1. monoclinic C$_{6}$O$_{3}$N$_{6}$ in #4: r²SCAN+rVV10 mean atomic volume 12.5 Å3/atom
2. Ca2GeO4 in Pnma: r²SCAN+U mean atomic volume 14.4 Å3/atom [measured: volume = 14.46 Å³/atom (295 K, diffraction)]
3. trigonal Th$_{2}$CN$_{4}$ in #164: r²SCAN mean atomic volume 16.4 Å3/atom
4. tetragonal intermetallic Sc2OsAl in P4/mmm: r²SCAN+rVV10 mean atomic volume 17.8 Å3/atom
5. rhombohedral Al$_{3}$AuHf$_{2}$ in #166: r²SCAN mean atomic volume 17.2 Å3/atom
6. monoclinic ordered Ga$_{0.75}$Al$_{0.25}$N in #8: r²SCAN mean atomic volume 11.1 Å3/atom
7. tetragonal IrNiZr$_{4}$ in #97: r²SCAN mean atomic volume 19.2 Å3/atom
8. monoclinic AuAgTeSe$_{3}$ in #11: r²SCAN+rVV10 mean atomic volume 24.9 Å3/atom
9. Y5Mo2O12 in C2: r²SCAN+U mean atomic volume 13.2 Å3/atom [measured: Y5Mo2O12 (C2/m): volume = 13.10 Å³/atom (diffraction)]
10. triclinic W$_{7}$TeO$_{24}$ in #1: r²SCAN mean atomic volume 13.0 Å3/atom
11. monoclinic ZnSiAsP in #9, no spin: r²SCAN mean atomic volume 20.1 Å3/atom
12. BaMg3Pt2 in C2/m: r²SCAN mean atomic volume 22.7 Å3/atom
13. Cu2ZnSiSe3S in Cm: HSE mean atomic volume 20.6 Å3/atom
14. NdRhCl in R-3m: vdW-DF3-opt2 mean atomic volume 24.9 Å3/atom
15. orthorhombic GaInSeS$_{2}$ in #36: HSE mean atomic volume 25.6 Å3/atom
16. hexagonal Nb$_{3}$Ba$_{5}$O$_{12}$F in #176: r²SCAN+rVV10 mean atomic volume 18.7 Å3/atom